Sn₂BrI₃ (P3m1, trigonal) | BLYP+D3 | effective mass of electrons 0.46 m_0
Zn₃WN₄ (P2₁, monoclinic) | GLLB-SC | effective mass of electrons 1.21 m_0
KTl₂AsO₄ (I4̄2m, tetragonal) | SevenNet-l3i5 (machine-learned potential) (remark: doubtful: the cell is unstable against strain in DFT) | C11 61.87 GPa | C12 32.40 GPa | C13 19.13 GPa | C33 45.72 GPa | C44 0.14 GPa
TiSnS₄ (P2/m, monoclinic) | vdW-DF | DOS within ~0.2 eV of EF 0.208 states/eV per atom
La₃TiAl₂O₉ (Cmmm, orthorhombic), +1.6% biaxial strain parallel to (001) | r2SCAN | a 5.495 Å | unit cell dimension b 16.53 Å | c lattice constant 3.813 Å | density 6.353 g cm⁻³ | average nearest-neighbour interatomic distance 2.054 Å | shortest Ti nearest-neighbour distance 1.906 Å
MoSeTe (R3m), +1% biaxial strain in the (0001) plane | PET-OMat-S+D3(BJ) (machine-learned potential) | strain energy per atom 2.400 meV atom⁻¹ | average in-plane stress (tensile positive) 1.787 GPa
aluminium nitride (AlN) | GLLB-SC | effective mass of electrons 0.32 m_0
B1-molybdenum mononitride | PBE | volume 10.2 Å³ per atom [lab value: MoN (P63mc): volume = 10.01 Å³/atom (diffraction)]
Li2CaTa2O7 (I4/mmm) | PBEsol | density 6.266 g cm⁻³ | average nearest-neighbour interatomic distance 2.025 Å | a 3.923 Å | c lattice constant 18.18 Å | mean distance between the calcium site and the 12 closest atoms 2.710 Å
VS2, sheet, +1.5% uniaxial strain in its plane, at right angles to a shortest lattice vector | PBEsol | DOS within ~0.2 eV of EF 0.774 states/eV per atom | strain energy per atom 2.023 meV atom⁻¹ | uniaxial membrane stress (negative in compression) 1.435 N/m
BaCaHf₂O₆ (P4/mmm, tetragonal), at 10 GPa | PBEsol (remark: doubtful) | harmonic mean of the directional hole effective masses 1.198 m_0
LaScAl₂O₆ (P4/mmm, tetragonal) | PBE | ΔHf -3.07 eV per atom
SbInSe2Te (R3m) | SevenNet-0+D3(BJ) (machine-learned potential) | ΔHf -0.33 eV per atom
TiCo₂Ag (P4/mmm, tetragonal) | PBEsol | DOS within ~0.2 eV of EF 0.694 states/eV per atom | average vF 2.242 10⁵ m/s | DOS spin polarization near EF -82.15 % | maximum local spin moment 0.599 μ_B
YScBN₃ (P3m1, trigonal) | r2SCAN | lowest optical phonon frequency at Γ (imaginary shown as negative) -534.3 cm^-1
antimony tritelluride (Sb₂Te₃), ultrathin sheet, under an in-plane biaxial strain of +0.5% | PBE+D3(BJ) | electron affinity 4.23 eV
TiSnSi2O8 (Immm) | PBE+U | calculated lowest direct band-gap energy E_dir 2.053 eV
carbon (C), ultrathin sheet, under an in-plane biaxial strain of +1.2% | GFN1-xTB (tight binding) | strain energy per atom 10.93 meV atom⁻¹ | average in-plane stress (tensile positive) 5.421 N/m
wurtzite CdSe (P63mc) | MACE-MPA-0 (machine-learned potential) | G_VRH 13.09 GPa | Young's modulus E in the Hill approximation 35.34 GPa | C11 57.35 GPa | C12 33.32 GPa | C13 25.84 GPa | C33 68.60 GPa [lab value: shear modulus = 15 GPa (polycrystal, 298 K), Young's modulus = 50 GPa, C11 = 74.6 GPa, C12 = 46.1 GPa, C13 = 39.3 GPa (hexagonal, single crystal, constant electric field), C33 = 81.7 GPa (hexagonal, 298 K, ultrasound)]
ZrHfN2 (P-6m2) | MACE-MPA-0 (machine-learned potential) | volume 12.0 Å³ per atom
TiReSi (P-62m) | r2SCAN | lowest optical phonon frequency at Γ (imaginary shown as negative) 147.2 cm^-1
Sr₂HfTiO₆ (Amm2, orthorhombic), -1.5% biaxial strain parallel to (001) | PBEsol | strain energy per atom 6.002 meV atom⁻¹ | average in-plane stress (tensile positive) -5.019 GPa
CdSiN₂ (R3m, rhombohedral), at 4 GPa | PBE+D3 | lowest optical phonon frequency at Γ (imaginary shown as negative) 107.3 cm^-1
Mn₂SSe (P6̄m2, hexagonal), +2% strain along [11̄00], no Poisson relaxation | PBEsol | average nearest-neighbour interatomic distance 2.498 Å | shortest Se nearest-neighbour distance 2.582 Å | first-shell Se bond distance (max.) 2.598 Å
yttrium(III) fluoride (YF₃) (Pm3̄m, cubic) | PBE (remark: doubtful) | lowest optical phonon frequency at Γ (imaginary shown as negative) 96.46 cm^-1
Sb2TeSe (P3m1), on the lattice of Bi2TeSe | PBE+D3(BJ) (remark: doubtful: the gap is so narrow that the bands may be crossed or inverted) | calculated E_gap 0.02 eV
scandium orthoaluminate (ScAlO₃) (C2/c, monoclinic), at 12 GPa | HSEsol | calculated E_gap 5.88 eV
Mo₅Ag (P2/m, monoclinic) | EAM (force field) | volume 16.1 Å³ per atom
ScMn₂OsB₄ (Cmcm, orthorhombic) | PBE | volume 9.8 Å³ per atom
Hf₅SiN₈ (F4̄3m, cubic) | PBE | effective mass of electrons 1.17 m_0
Hf₂Ti₂VN₅ (R3m, rhombohedral) | SevenNet-0 (machine-learned potential) | lowest optical phonon frequency at Γ (imaginary shown as negative) 71.91 cm^-1
NiAs-type chromium monoarsenide (P6₃/mmc, hexagonal) | PET-OMat-S (machine-learned potential) | volume 16.5 Å³ per atom [lab value: CrAs (Pnma): volume = 15.57 Å³/atom (diffraction)]